Computed values

With DFT (PBEsol), we obtain for ordered MgIn₄.₅Ga₀.₅ [P4/mmm] an enthalpy of formation of -0.03 eV/atom. Calculations on an Ir_Si center (site 1 of 2) in O₂Si [Ibam] (Ir doping level: 8.33%) with DFT-LDA yield a computed highest occupied to lowest unoccupied eigenvalue gap of 0.452 eV. With DFT (PBEsol), we obtain for DyPtSb [F-43m] an average volume per atom of 23.3 Å3/atom. Calculations on Ca4Cu2S3O3 [C2] with r2SCAN meta-GGA (remark: doubtful: the gap is so narrow that the bands may be inverted) yield a hole effective mass (harmonic mean over directions) of 0.368 m₀. Calculations on MgO₃Ti perovskite [Pnma] with MACE-MPA-0 (machine-learned potential) yield an average volume per atom of 10.1 Å3/atom. Experiment gives MgO3Ti (R-3) a volume of 10.26 Å³/atom (diffraction). With DFT (PBEsol), we obtain for Pt substituting for Fe (next to 4 Fe and 4 Si) in Fe3Si [Fm-3m] (1 in 24) a density of states within about 0.4 eV of the Fermi energy of 0.835 states/eV per atom, a spin polarisation in the vicinity of the Fermi level of 15.09 %, a net magnetic moment of the simulation cell (spin only) of 37.99 Bohr magnetons and a max. atomic spin moment m_s of 2.548 Bohr magnetons. Calculations on a V_In⁰ center (site 3 of 5) in CuIn₇La₂ [P4mm] (30 atoms/cell) with HSE06 hybrid DFT yield a density of states within about 0.4 eV of the Fermi energy of 0.307 states/eV per atom. Calculations on ordered TiIn₀.₈Al₀.₂(101) [P4/mmm] (thickness t = 8.7 Å) with r2SCAN meta-GGA yield an average nearest-neighbor distance of 2.790 angstrom, a geometric slab thickness excluding atomic radii of 7.885 angstrom and a minimum interatomic distance of 2.582 angstrom. Calculations on CrKO₆Os(112̄0) [P312] (thickness t = 7.6 Å) with HSE06 hybrid DFT (remark: not the ground state; doubtful: this k-mesh is coarse for a metal) yield an EA of 5.62 eV. Calculations on a Bi_Sb center (site 4 of 6) in ordered Ga₀.₅Al₀.₅As₀.₂₅Sb₀.₇₅ [Cm] (1 out of 18) with HISS+SOC yield a computed maximum gap around the Fermi energy of 0.208 eV and a computed highest occupied to lowest unoccupied eigenvalue gap of 0.208 eV. With DFT (PBEsol), we obtain for ordered Sc₂In₀.₅Ga₀.₅N [P6̄m2] (remark: without LO-TO splitting) a maximum zone-center phonon frequency (no LO-TO splitting) of 469 cm-1. Calculations on a Cu_Pd⁰ center in CuPd₂Ta [I4/mmm] (32 atoms/cell) with r2SCAN+D3(BJ)-ATM yield a density of states within about 0.4 eV of the Fermi energy of 0.556 states/eV per atom.